Cu2In2S3Te (C2, monoclinic), at 2 GPa by HSE06 → average volume per atom 23 A^3/atom
Co2AlSn (P4/mmm), P4/mmm order with 33% unlike pairs by PET-OMat-S (machine-learned potential) → average volume per atom 14 A^3/atom
magnesium cadmium telluride MgCd2Te3 (Cc, monoclinic), +1% uniaxial strain along [010] by MACE-MPA-0 (machine-learned potential) → average volume per atom 36 A^3/atom
Sb2Te3 (P-3m1, trigonal), +2% uniaxial strain along [1-100] by SCAN+rVV10 → average volume per atom 34 A^3/atom; vs measured: unstrained Sb2Te3 (R-3m): volume 31.24 Å³/atom (diffraction)
BaSn (P63/mmc) by r2SCAN → average volume per atom 44 A^3/atom; vs measured: BaSn (Cmcm): volume 38.53 Å³/atom (diffraction)
lithium platinum chloride Li2PtCl6 (Fm-3m, cubic) by LDA → average volume per atom 22 A^3/atom
Ga4Al2P3As3 (Pm, monoclinic), +2.4% uniaxial strain along [100] by GFN1-xTB (tight binding) → average volume per atom 23 A^3/atom
lutetium silver molybdenum oxide LuAgMo2O8 (P-3m1, trigonal), at 10 GPa by r2SCAN → average volume per atom 14 A^3/atom
barium calcium iridium oxide Ba3CaIr2O8 (P-3m1, trigonal) by MACE-MPA-0 (machine-learned potential) → average volume per atom 17 A^3/atom
Bi2Sb2S3 (R-3m) by rev-vdW-DF2 → average volume per atom 27 A^3/atom
C6H3Cl3 (C2/c, monoclinic) by HSE06+D3 → average volume per atom 15 A^3/atom
ZrSO (Pnma, orthorhombic) by HSE06+D3(BJ) → average volume per atom 16 A^3/atom; vs measured: ZrSO (P213): volume 15.40 Å³/atom (diffraction)
HfMn2AsP (P4/mmm, tetragonal) by r2SCAN → average volume per atom 14 A^3/atom
Ge2Mg2SeTe3 (P3m1) by r2SCAN+rVV10 → average volume per atom 32 A^3/atom
manganese tantalum niobium oxide Mn4TaNbO9 (P3c1, trigonal) by PBEsol → average volume per atom 11 A^3/atom
Cd2HgZnS4 (Pm), Pm order with 62% unlike pairs by Stillinger-Weber (force field) → average volume per atom 24 A^3/atom
Pd8SeS (P-4, tetragonal), +1.6% uniaxial strain along [100] by r2SCAN → average volume per atom 15 A^3/atom
intermetallic Co8NiAg (P3m1, trigonal) by SevenNet-0 (machine-learned potential) → average volume per atom 12 A^3/atom
TiSi2-type TiGe2, +2% uniaxial strain along [100] by SevenNet-0 (machine-learned potential) → average volume per atom 16 A^3/atom; vs measured: unstrained TiGe2 (Fddd): volume 15.97 Å³/atom (diffraction)
barium platinum phosphide BaPt2P (I41/amd, tetragonal), +4.5% biaxial strain in the (110) plane by HSE06 → average volume per atom 27 A^3/atom
intermetallic Y4CoIrPd (P2/m, monoclinic) by PBEsol → average volume per atom 22 A^3/atom
vanadium sulfide VS (P63mc, hexagonal), spins parallel by WC → average volume per atom 19 A^3/atom; vs measured: VS (P63/mmc): volume 14.21 Å³/atom (diffraction)
Sc4SbTe3 (Cmmm, orthorhombic) by PBEsol → average volume per atom 25 A^3/atom
intermetallic BaSrPt2Sn6 (Amm2, orthorhombic) by r2SCAN → average volume per atom 27 A^3/atom
Pb4SSeTe2 (Imma), Imma order with 62% unlike pairs by GFN1-xTB (tight binding) → average volume per atom 28 A^3/atom
Pb7SnS6Se2 (P2/m), +3% biaxial strain in the (100) plane by HSE06 → average volume per atom 28 A^3/atom
intermetallic Ir4HgAl3 (P4/mmm, tetragonal) by PBEsol → average volume per atom 14 A^3/atom
GeSi6C (R3m, rhombohedral) by GFN1-xTB (tight binding) → average volume per atom 20 A^3/atom
Cd4HgS4Te (Cm, monoclinic), -0.8% biaxial strain in the (001) plane by r2SCAN → average volume per atom 27 A^3/atom
intermetallic Co4PtNi (Pmm2, orthorhombic) by r2SCAN → average volume per atom 12 A^3/atom
Al5P2AsSb2 (R3m, rhombohedral), R3m order with 21% unlike pairs by r2SCAN → average volume per atom 24 A^3/atom
LiInPb2O6 (P-31m) by PBEsol → average volume per atom 13 A^3/atom